## Hg$_{2}$SiTe$_{4}$ (space group I-42m)
GGA-PBEsol results
V/N: 33.1 Å³/atom

## cubic Laves phase YCo$_{2}$ (space group Fd-3m)
optPBE-vdW results
remark: doubtful: the cell isn't fully relaxed
V/N: 15.0 Å³/atom
measured: volume = 15.65 Å³/atom (diffraction)

## CaMg$_{6}$La (space group P-6m2)
r2SCAN meta-GGA results
V/N: 27.4 Å³/atom

## Fe2CoAl2Ga2 (space group Fmmm), -3% biaxial strain in the (001) plane
GGA-PBEsol results
V/N: 12.4 Å³/atom

## Y2TiNb3Ge4 (space group C222)
PET-OMat-S (machine-learned potential) results
V/N: 19.6 Å³/atom

## mixed-valence perovskite CsAuBr3, under biaxial strain of -1.6% in the (001) plane
revTPSS results
V/N: 34.1 Å³/atom

## CaRu$_{2}$S$_{5}$O (space group Cm)
GGA-PBEsol results
V/N: 16.0 Å³/atom

## VMnFeMg (space group F-43m)
r2SCAN meta-GGA results
remark: doubtful
V/N: 14.9 Å³/atom